{"formula": "sapphire (alumina)", "case": "(0001) face", "xc": "r²SCAN", "surface energy γ [J/m^2]": 1.9, "experiment": "Al2O3 (R-3c): mean surface energy 1 J/m² (from equilibrium with liquid nickel, sessile drop)"}
{"formula": "ZrSnO4", "sg": "Cmmm, no. 65", "case": "temperature: 300", "xc": "Boltzmann equation in PET-MAD, on a structure that the potential relaxed and DFT didn't", "off-diagonal fraction κOD/κL at 300 K (phonon Boltzmann transport, MLFF) [%]": 1.05, "fraction of the scattering of heat-carrying phonons arising from four-phonon (4ph) processes at 300 K in a Boltzmann transport calculation with a machine learning interatomic potential (MLIP) [%]": 3.9, "MLIP-BTE mean free path Λ50 at 50% thermal conductivity accumulation at 300 K [nm]": 53.4, "phonon thermal conductivity along a at 300 K from the BTE with MLIP force constants [W/m-K]": 23.19, "MLIP-BTE κl ∥ b at 300 K [W/m-K]": 25.09, "c-axis lattice thermal conductivity at 300 K from the Boltzmann transport equation with a machine-learned potential [W/m-K]": 39.81}
{"formula": "Li2TaNbO4 (100)", "sg": "Pmma, no. 51", "xc": "r²SCAN", "remark": "may be polar", "surface energy γ [J/m^2]": 2.2}
{"formula": "Hf3Ti2B8N", "sg": "P-6m2, no. 187", "xc": "phonons alone in r2SCAN, at 300 K", "mean free path of conduction electrons at 300 K with the r2SCAN meta-GGA [nm]": 26.4}
{"formula": "ScSeBr", "sg": "Pmmn, no. 59", "xc": "r2SCAN+rVV10", "magnetization M [μ_B/atom]": 0.0}
{"formula": "SiS2", "sg": "P21/c", "xc": "HSE06", "calculated smallest direct gap [eV]": 4.29}
{"formula": "Bi7Mg5SiB15O40", "sg": "P1, no. 1", "xc": "HSE06", "calculated energy band gap [eV]": 4.4}
{"formula": "Zr4WGe3", "sg": "P-31m", "case": "(2-1-12) surface", "xc": "r²SCAN", "electron work function [eV]": 3.8}
{"formula": "LaF2", "sg": "P63/mmc", "xc": "HSE06+D3", "formation energy [eV atom⁻¹]": -3.7}
{"formula": "cinnabar (HgS)", "sg": "P3121", "case": "temperature: 900, bands: hse06, carriers: electrons, doping: 19", "xc": "AMSET without the carriers' screening of phonons (r2SCAN's bands fitted to HSE06's, with spin-orbit coupling)", "μe (AMSET, 900 K) [cm2/V·s]": 12, "AMSET-calculated n-type mobility at 900 K along the axis with the second-highest mobility [cm2/V·s]": 10, "ratio of POP to total scattering rate for electrons in the pristine crystal at T = 900 K [%]": 98, "electron POP scattering rate at 900 K (undoped crystal) [per ps]": 303.8, "electron mobility at n = 10¹⁹ cm⁻³ and 900 K (AMSET) [cm2/V·s]": 12, "AMSET n-type conductivity at 900 K for n = 10¹⁹ cm⁻³ [S/cm]": 20}
{"formula": "zinc germanium nitride (ZnGeN2)", "sg": "P-4m2, no. 115", "xc": "r²SCAN", "optical dielectric constant calculated with r2SCAN": 5.73}
{"formula": "BiSbSe3S", "sg": "Cm, no. 8", "case": "temperature: 600, bands: hse06, carriers: electrons, doping: 19", "xc": "r2SCAN's bands fitted to HSE06's (with spin-orbit coupling)", "energy gap Eg of the band structure used, at the HSE06+SOC level [eV]": 1.04}
{"formula": "AgSbTe", "sg": "C2/c, no. 15", "xc": "r2SCAN+rVV10", "crystal density [g/cm³]": 7.02, "crystal binding energy relative to isolated atoms [eV atom⁻¹]": 2.85}
{"formula": "Be2B2O5", "sg": "P21, no. 4", "case": "temperature: 300", "xc": "HSE06", "maximum directional lattice thermal conductivity κ_lat at T = 300 K (BTE with HSE06 force constants) [W/m-K]": 104.19, "average lattice thermal conductivity without isotope scattering at 300 K from the Boltzmann transport equation using HSE06 [W/m-K]": 78.93, "HSE06-BTE ratio of four-phonon to total scattering for heat-conducting modes at T = 300 K [%]": 2.1, "mean free path above which phonons carry half of the heat at 300 K (Boltzmann transport, HSE06) [nm]": 153.0, "lattice thermal conductivity along the a axis at 300 K from the Boltzmann transport equation with HSE06 [W/m-K]": 65.74, "b-axis lattice thermal conductivity at 300 K (HSE06, phonon BTE) [W/m-K]": 104.19}
{"formula": "TlPbTa3O7(TeO3)F2", "sg": "Cmc21, no. 36", "xc": "HSE06", "calculated energy band gap [eV]": 5.1}
{"formula": "Cs2AgIn3Te6", "sg": "C2/c, no. 15", "xc": "r2SCANh", "V/N [A^3/atom]": 41}
{"formula": "Tl2Cu2SiTe4", "sg": "Ibam", "xc": "HSE06", "calculated energy band gap [eV]": 0.0}
{"formula": "NaH", "sg": "Fm-3m", "xc": "HSE06", "calculated energy band gap [eV]": 4.9}
{"formula": "KBeP3O9", "sg": "P212121", "xc": "r2SCAN+rVV10", "magnetization M [μ_B/atom]": 0.0}
{"formula": "LiCaSn", "sg": "P63/mmc, no. 194", "xc": "PBEsol", "V/N [A^3/atom]": 24}
{"formula": "Cd4Sb3As", "sg": "Pc, no. 7", "xc": "r2SCAN+rVV10", "magnetization M [μ_B/atom]": 0.0}
{"formula": "Cu3GaS4", "sg": "I-42m, no. 121", "xc": "r²SCAN", "smallest eigenvalue of the plasma frequency tensor [eV]": 3.61, "plasma frequency anisotropy ωp,mid/ωp,max along the principal axes": 1, "solar-weighted absorptance of a planar surface [%]": 51, "visible light transmittance of a film 200 nm thick [%]": 24, "plasmonic quality factor −ε1/ε2 at 555 nm": 0.00, "power reflection coefficient at 555 nm [%]": 4}
{"formula": "Sr6Sn2NF", "sg": "Fm-3m, no. 225", "xc": "a fit to the RPA's screening (on r2SCAN's bands)", "range-separation parameter of the model dielectric function [Å⁻¹]": 1.15}
{"formula": "lithium triborate (LiB3O5)", "sg": "P21, no. 4", "case": "temperature: 300, mass of: Li, mass: 2.0", "xc": "Boltzmann equation in r2SCAN, with Li's mass set to 2", "wave-like tunneling fraction of the lattice thermal conductivity at 300 K from the Boltzmann transport equation in r2SCAN with the mass of one element altered [%]": 15.00, "four-phonon contribution to the total scattering rate of heat-carrying phonons at 300 K with one element's mass modified (BTE, r2SCAN) [%]": 11.0, "phonon MFP at 50% κL accumulation at 300 K from the r2SCAN BTE with the atomic mass of one element modified [nm]": 45.9, "BTE-calculated LTC along the a axis at 300 K using r2SCAN with one element assigned a different mass [W/m-K]": 8.58, "κL along b at 300 K (r2SCAN, phonon BTE, modified mass for one element) [W/m-K]": 8.27, "κL along c at 300 K (r2SCAN BTE, mass of one atomic species changed) [W/m-K]": 4.20}
{"formula": "ScZrNb4Cu3", "sg": "P4/nmm, no. 129", "xc": "r²SCAN", "crystal density [g/cm³]": 7.58, "energy relative to competing phases [meV atom⁻¹]": 52, "crystal binding energy relative to isolated atoms [eV atom⁻¹]": 5.29, "electronic density of states at the Fermi level N(EF) [per eV per atom]": 0.83}
{"formula": "Mg2TiCl6", "sg": "P-31m, no. 162", "case": "element: Ti", "xc": "r2SCAN+U+V (U and V by linear response)", "r2SCAN+U+V max. site moment [μB]": 1.61}
{"formula": "Mg2IrAg", "sg": "P4/mmm", "xc": "r²SCAN", "K0 [GPa]": 97}
{"formula": "Nd2NiRh3Ge4", "sg": "P-4m2", "xc": "isotropic Eliashberg theory in r2SCAN", "isotropic Eliashberg Tc [K]": 4.5}
{"formula": "3R-molybdenum ditelluride", "xc": "vdW-DF-cx", "V/N [A^3/atom]": 25, "experiment": "MoTe2 (P63/mmc): volume 24.96 Å³/atom (diffraction)"}
{"formula": "TlMoBr4", "sg": "P21/c", "xc": "r²SCAN", "magnetization M [μ_B/atom]": 0.0}
{"formula": "iron(III) niobate (FeNbO4)", "sg": "Pbcn, no. 60", "case": "(100) face", "xc": "r2SCAN+U", "surface energy γ [J/m^2]": 0.7}
{"formula": "Zr3TiO8", "sg": "P21", "xc": "DD-r2SCANH with spin-orbit coupling", "lowest direct band-to-band transition energy minus band gap in DD-r2SCANH [eV]": 0.00}